compound	symmetry	system	method	remark	result	experiment
ZnSnAsP	I212121	-	M06-SX	-	theoretical minimum vertical band gap 1.313 eV	-
VMo2Si3C6	P3m1	+1% uniaxial strain along [1-100]	HSE06	-	theoretical band gap E_g 0.00 eV	-
Ru2CoAl3	P4/mmm	-	PBEsol	-	V/N 12.6 Å³/atom	-
L12 FePt3	Pm-3m	-1.6% biaxial strain in the (001) plane	PBEsol+SOC	not the ground state	total magnetic moment per atom 1.04 μB per atom	unstrained Fe0.25Pt0.75 (alloy, Fm-3m): saturation moment per atom = 0.94 μB (4.2 K, magnetization)
nickel	-	(110) plane strained biaxially by +1.5%, remaining dimensions unchanged	r2SCAN	-	N(E) within ~0.2 eV of E_F 1.446 states/eV per atom; Fermi-surface average of v_F 3.161 10⁵ m/s; degree of spin polarisation around E_F -80.69 %; maximum local spin moment 0.768 Bohr magnetons	unstrained Ni (Fm-3m): ordered moment = 0.62 μB (for Ni, neutron scattering)
Sc2Mg3Ge	Pm	-	r2SCAN	-	enthalpy of formation -0.18 eV/atom	-
Ta4N5	I4/m	-4.5% uniaxial strain along [100]	LAK	-	theoretical band gap E_g 0.00 eV	-
Ni5GaP	P4/mmm	(100) plane strained biaxially by +2%, remaining dimensions unchanged	HSE06	-	theoretical band gap E_g 0.00 eV	-
Y4AuAsSe2	P2/m	uniaxial strain ε = -0.8% along [010]	SevenNet-l3i5 (machine-learned potential)	-	V/N 25.2 Å³/atom	-
orthorhombic cesium lead bromide	-	-	PET-OMat-S (machine-learned potential)	-	E − E(Pm-3m) -19.78 meV per atom	-
BeZnPb2As4	Ama2	-	PBEsol	-	enthalpy of formation 0.03 eV/atom	-
RuGe	C2/m	lattice fixed to that of CoGe	PBEsol	-	N(E) within ~0.2 eV of E_F 0.720 states/eV per atom	-
Cd2WVN4	P-6m2	lattice fixed to that of Cd2WMoN4	PBEsol	-	N(E) within ~0.2 eV of E_F 0.323 states/eV per atom; degree of spin polarisation around E_F -54.28 %; maximum local spin moment 0.493 Bohr magnetons	-
Mg3Nb6O11	P-3m1	(0001) plane strained biaxially by -2.25%, remaining dimensions unchanged	r2SCAN	-	theoretical band gap E_g 0.42 eV	-
Ba2SrCaS4	P2/m	-	PET-OMat-S+D3(BJ) (machine-learned potential)	-	V/N 28.5 Å³/atom	-
Ti2Co2Al	Immm	-	SevenNet-0 (machine-learned potential)	-	V/N 13.7 Å³/atom	-